Calculated properties

With MACE-MPA-0 (machine-learned potential), we obtain for AuGeAs<sub>2</sub> (space group C2/m) a softest optical mode frequency at q = 0 (negative if unstable) of 53.09 1/cm.
Calculations on BeCuGaS<sub>3</sub> (space group Cm) with DFT (PBEsol) yield an electron effective mass of 0.23 m_e.
Calculations on Ag<sub>2</sub>ZnSiSe<sub>2</sub>S<sub>2</sub> (space group C2) with r2SCAN meta-GGA yield a softest optical mode frequency at q = 0 (negative if unstable) of 11.93 1/cm, a mean high-frequency relative permittivity of 6.438 and a n<sub>avg</sub> (long-wavelength limit, mean over directions) of 2.537.
With HSE06 hybrid DFT, we obtain for cinnabar mercury telluride a calculated minimum vertical band gap of 1.039 eV. When HgTe (F-43m) is measured, the band gap is 0 eV (a semimetal, at an unstated temperature).
With BEEF-vdW, we obtain for Ca3MgCu2 (space group P4/mmm) (-0.5% biaxial strain in the (100) plane) a cell volume per atom of 26.0 Å³ per atom.
With B1WC, we obtain for MgCdO<sub>2</sub> (space group R3m) a calculated minimum vertical band gap of 1.978 eV.
Calculations on stannite Ag2CdGeSe4 (space group I-42m) with PET-MAD-S 1.6 (machine-learned potential) yield a K<sub>0</sub> of 49 GPa.
With optB88-vdW, we obtain for Ge<sub>2</sub>BiGaTe<sub>5</sub> (space group Cm) a direction-averaged hole mass m<sub>h</sub> (harmonic mean) of 0.305 m_e.
With LDA+U, we obtain for Au<sub>2</sub>TiF<sub>6</sub> (space group P-31m) (on the lattice of Ag2TiF6) (remark: doubtful: it relaxed to a cell whose proportions differ from the given one's by over 8%) a calculated minimum vertical band gap of 0.633 eV.
With DFT-LDA, we obtain for InAl<sub>5</sub>As<sub>6</sub> (space group C222) a cell volume per atom of 23.2 Å³ per atom.
Calculations on Ga<sub>2</sub>BP<sub>3</sub> (space group P3m1) (-1.2% uniaxial strain along [0001]) with DFT (PBEsol) yield a calculated bandgap energy of 0.76 eV.
Calculations on Ca<sub>3</sub>PbSe<sub>4</sub> (space group Pmmm) with AM05 yield a ΔH<sub>f</sub> of -1.63 eV/atom.
With r2SCAN meta-GGA, we obtain for Ni4AuIn3 (space group P4/mmm) a calculated bandgap energy of 0.00 eV.
With PET-MAD-S 1.6 (machine-learned potential), we obtain for In6PSb5 (space group P3m1) a ΔH<sub>f</sub> of -0.22 eV/atom.
Calculations on InGa<sub>2</sub>AuAs<sub>4</sub> (space group Pmm2) with DFT (PBEsol) yield a softest optical mode frequency at q = 0 (negative if unstable) of 37.14 1/cm.
With PET-OMat-S+D3(BJ) (machine-learned potential), we obtain for ceria (cerium dioxide) (space group Fm-3m) (-0.75% uniaxial strain along [001]) a ΔE vs. the undeformed cell of 0.705 meV atom⁻¹ and an applied uniaxial stress (σ > 0 for tension) of -2.254 GPa.
With r2SCAN meta-GGA, we obtain for MgCuInS<sub>3</sub> (space group Cm) a cell volume per atom of 21.7 Å³ per atom.
With DFT (PBEsol), we obtain for Ti<sub>4</sub>In (space group Immm) a DOS near E<sub>F</sub> (about ±0.4 eV) of 1.309 states/eV per atom.
With r2SCAN meta-GGA, we obtain for Ga<sub>3</sub>P<sub>2</sub>Sb (space group I-4m2) a calculated minimum vertical band gap of 0.812 eV. In the lab, Ga3P2Sb (alloy, F-43m) shows a band gap of 1.65 eV (film).
Calculations on Sc<sub>3</sub>SnO (space group Pm-3m) with HLE17 yield a DOS near E<sub>F</sub> (about ±0.2 eV) of 1.104 states/eV per atom.
With r2SCAN meta-GGA, we obtain for Cs<sub>3</sub>KLi<sub>2</sub>P<sub>2</sub> (space group Pm) (+2.25% shear strain between [001] and [010]) a static dielectric constant κ of 14.6.
Calculations on Ru<sub>2</sub>PtGa<sub>4</sub> (space group I4/mmm) with BEEF-vdW yield a ΔH<sub>f</sub> of -0.34 eV/atom.
With WC, we obtain for Ag<sub>3</sub>Ge (space group Pm-3m) a cell volume per atom of 16.9 Å³ per atom.
With rVV10, we obtain for MoReS<sub>3</sub>Se (space group P3m1) a ΔH<sub>f</sub> of -0.58 eV/atom.
Calculations on Sn<sub>3</sub>PbGe<sub>8</sub> (space group Cm) with r2SCAN meta-GGA yield a calculated bandgap energy of 0.00 eV.
Calculations on MgGa<sub>5</sub> (space group P-62m) with HSE06 hybrid DFT yield a softest optical mode frequency at q = 0 (negative if unstable) of 44.79 1/cm.
With r2SCAN meta-GGA, we obtain for SrAgZnGa (space group R3m) (on the lattice of SrPdZnGa) a ρ(300 K) of 26.3 μΩ cm.
Calculations on Sb<sub>2</sub>SO<sub>6</sub> (space group C2/c) (-2.25% biaxial strain in the (010) plane, other dimensions held) with r2SCAN meta-GGA (remark: without LO-TO splitting) yield a top zone-centre optical mode of 1171 1/cm.
Calculations on MgLuAlO4 (space group Imma) (+2% uniaxial strain along [010]) with DFT (PBEsol) yield a cell volume per atom of 11.6 Å³ per atom.
With WC, we obtain for La<sub>2</sub>NbAsO<sub>8</sub> (space group I-4m2) a cell volume per atom of 15.8 Å³ per atom.
Calculations on In<sub>3</sub>Ga<sub>2</sub>AsSb<sub>4</sub> (space group R3m) with DFT (PBEsol) (remark: without LO-TO splitting) yield a top zone-centre optical mode of 236 1/cm.
Calculations on Cd<sub>4</sub>MgSeTe<sub>4</sub> (space group R3m) with HSE12s yield a calculated bandgap energy of 1.45 eV.